Calculated properties

tetragonal Cu5NiCoRu3 in P4mm, No. 99, at a pressure of 8 GPa; r2SCAN; net magnetization 0.64 μB per atom
orthorhombic VNbZrN3 in Imm2, No. 44; PBEsol; net magnetization 0.13 μB per atom
cubic SnFe3 in Pm-3n, No. 223; r2SCAN; net magnetization 2.03 μB per atom; vs experimental value: SnFe3 (P63/mmc): net moment = 1.7 μB/atom (at 2 K, by SQUID magnetometry, on a single crystal)
orthorhombic Cu5Ni6Rh in Immm, No. 71; TM; net magnetization 0.23 μB per atom
monoclinic MoMn2 in C2/m, No. 12; r2SCAN (remark: doubtful); net magnetization 1.70 μB per atom
tetragonal MnPd8 in I4/mmm, No. 139; WC; net magnetization 0.55 μB per atom
tetragonal SnCo2Fe5 in I4/mmm, No. 139; PBEsol+SOC; net magnetization 1.99 μB per atom
CrRh2Pb in I4/mmm; LDA (VWN); net magnetization 0.00 μB per atom
monoclinic Ti2Si2O7 in C2/m, No. 12, uniaxial strain ε = +1.5% along [010]; MS-B86bl; net magnetization 0.18 μB per atom
tetragonal MnScGe in I4/mmm, No. 139; r2SCAN+rVV10; net magnetization 1.31 μB per atom
tetragonal InPd6Mn in P4/mmm, No. 123; MS2; net magnetization 0.60 μB per atom
orthorhombic VNbCr2O8 in Pmmm, No. 47; HSE06; net magnetization 0.50 μB per atom